First-principles data

* Al8SbAs7 (F-43m), interstitial H: DD-RSH-CAM transition level above valence band (+1/-1) 0.78 eV, transition level below conduction band (+1/-1) 1.02 eV
* CuMn2Pd9 (P4/mmm): r2SCAN + spin-orbit coupling magnetic anisotropy constant -0.46 MJ/m³, magnetic anisotropy energy -0.25 meV per magnetic atom
* BaCuScTe3 (Cmcm): r2SCAN + spin-orbit coupling (remark: The undoped crystal's own electrons and holes change the coefficient by 10 μV/K or more up to 10¹⁹ per cm³ at 600 K and up to 10¹⁹ at 900 K, and the second set's often at heavier doping and lower temperature too. Those values hang on the gap, and on giving electrons and holes the same relaxation time. r2SCAN usually makes a gap too narrow. HSE06 gives these bands a gap of 0.60 eV) undoped Seebeck coefficient (a, 600 K) 5 μV/K
* α-quartz germanium oxide (P3_121), defect pair of a substitutional fluorine impurity at the oxygen site and a substitutional phosphorus impurity at the germanium site: HSE06 binding energy (positive if they attract) (F_O(+1) + P_Ge(+1) → F_O–P_Ge(+2)) -0.55 eV
* Hg2P2O7·2H2O (P-1), missing hydrogen atom, Wyckoff position 2i (0.42, 0.96, 0.25), chemical potentials set by the decomposition products: r2SCAN with HSE06 band edges formation energy with Fermi level at valence band top (charge +2) 0.22 eV, formation energy with Fermi level at valence band top (charge 0) 1.33 eV, formation energy with Fermi level at valence band top (charge -1) 3.08 eV
* Pb2O3 (Cmcm): HSE06 + spin-orbit coupling undoped Seebeck coefficient (900 K) -671 μV/K
* NiPt3Rh4 (I4/mmm): r2SCAN + spin-orbit coupling orbital moments (spins along c, Ni) 0.039 μB, orbital moments (spins along c, Rh) 0.051 μB
* FeRu4Ta3 (Pmmm): r2SCAN + spin-orbit coupling orbital moments (spins along b, Fe) 0.065 μB
* SBT (SrBi2Ta2O9) (I4/mmm), hole carriers: HSE06 + spin-orbit coupling Seebeck coefficient at 600 K (doping 1e+18 per cm³) 795 μV/K, Seebeck coefficient at 600 K (doping 1e+19 per cm³) 597 μV/K, Seebeck coefficient at 600 K (doping 1e+20 per cm³) 399 μV/K, Seebeck coefficient at 600 K (doping 1e+21 per cm³) 201 μV/K
* RuSr2Zn6 (P-3m1): r²SCAN universal anisotropy index 0.81
* AlCaInS4 (Cmcm): r²SCAN hole polaron mass 4.9 m_e
* Zr0.3Ti0.7O2 on a 4H-SiC substrate: r2SCAN with hybrid band edges (remark: a learned potential made the glass; this method failed a lab check: barrier for electrons) electron barrier -0.259 eV
* CoNa5O2Te (P4/mmm): r2SCAN + spin-orbit coupling magnetic anisotropy constant -0.71 MJ/m³, magnetic anisotropy energy -0.82 meV per magnetic atom
* hafnium dioxide (HfO2) (Pca2_1), substitutional sodium impurity at the hafnium site, defect formation energy minimized over growth conditions: r2SCAN with HSE06 band edges (remark: further charges may be stable) formation energy with Fermi level in mid gap -0.27 eV
* OSe3Te (P1): r2SCAN+rVV10 and r2SCAN hole polaron mass 1.6 m_e
* niobium disulfide/1L lead iodide: r2SCAN+rVV10 with HSE06 band edges (remark: this method failed a lab check: a barrier's change between two contacts, against spectra) electron barrier 1.79 eV
* molybdenum mononitride/germanium(001) Schottky contact: r²SCAN interface energy 0.62 J/m²
* CFeMgSc2 (P4/mmm): r2SCAN + spin-orbit coupling orbital moments (spins along c, Fe) 0.054 μB, orbital moments (spins along a, Fe) 0.026 μB
* K2Ce2CrSe6 (C2/m): HSE06 theoretical band gap 1.67 eV
* BaHf2O5 (C2/m), substitutional aluminum impurity at the hafnium site, 4i site at (0.29, 0, 0.13), under the growth conditions most favorable for the defect: r2SCAN with HSE06 band edges formation energy with Fermi level at valence band top (charge 0) 1.27 eV, formation energy with Fermi level at valence band top (charge -1) 2.22 eV
* hcp dysprosium: HSE06+D3 (remark: 4f moments left out) magnetic moment 0.64 μB per atom; vs measured: saturation moment per atom = 10.2 μB (extrapolated to 0 K)
* Bi2InTe6Tl3 (C2/m): r2SCAN+rVV10 field gradient Vzz (Bi) 0.49 ×10²¹ V/m², field gradient's asymmetry (Bi) 0.89, quadrupole coupling size (Bi) 5.00 MHz, highest NQR line (Bi) 0.777 MHz
* NaSb (P2_1/c): revTPSS volume 29.9 Å³ per atom; vs measured: volume = 29.80 Å³/atom (diffraction)
* BaInMgPt2 (I-4m2): r²SCAN field gradient Vzz (Pt) -20.8 ×10²¹ V/m², field gradient's asymmetry (Pt) 0.68